DFT results

In experiments on WSeS (P3m1), the optical gap is 1.89 eV (film, 1 layer, 4 K, reflectance contrast and photoluminescence). In experiments on WSeS (alloy, P63/mmc), the optical gap is 1.77 eV (1 layer, micro-photoluminescence peak).
Q: What does hybrid DFT (HSE06) give for 2H-WSeS [P63mc]?
A: The calculated least direct gap is 2.09 eV and the calculated band gap with spin-orbit coupling is 1.57 eV.

Task: estimate the r2SCAN+rVV10 result for MgInAsTe [Pca2₁, orthorhombic].
Answer: net magnetic moment 0.0 μB per atom

Q: What does r2SCAN+rVV10 give for Cs₂Sc₄S₅ [P-3m1, trigonal]?
A: The calculated band gap is 0.0 eV.

Task: estimate the RPBE result for the LaSc₂O₄ (130) surface [Cmcm, orthorhombic].
Answer: adsorption energy of H by RPBE -0.76 eV

Task: estimate the DFT (r2SCAN) result for Sc2CrZr3N6 [P2/m].
Answer: formation energy -1.8 eV per atom

Task: estimate the DFT (r2SCAN) result for HoMo₂SbO₉ [C2/c, monoclinic].
Answer: volume 15 Å³ per atom

Task: estimate the DFT (r2SCAN) result for Hf₄ZrC₄ [I4/m, tetragonal].
Answer: formation energy -1.0 eV per atom

Task: estimate the DD-r2SCANH with spin-orbit coupling result for γ-Ca₂GeO₄.
Answer: excess of the least direct gap over the band gap by DD-r2SCANH 0.06 eV

Task: estimate the r2SCAN+rVV10 result for the Cu₂CdSn₃S₈ (111) surface [P4₃32, cubic].
Answer: surface energy 0.6 J/m²

Task: estimate the DFT (r2SCAN) result for the ZnSiP₂ (010) surface [Pca2₁, orthorhombic].
Answer: ionization potential 5.8 eV

Task: estimate the DFT-PBEsol result for the perovskite-type YRh₃B (111) surface.
Answer: work function 4.6 eV

Task: estimate the r2SCAN+rVV10 result for CoSnIrTe₂S [P2₁, monoclinic].
Answer: volume 20 Å³ per atom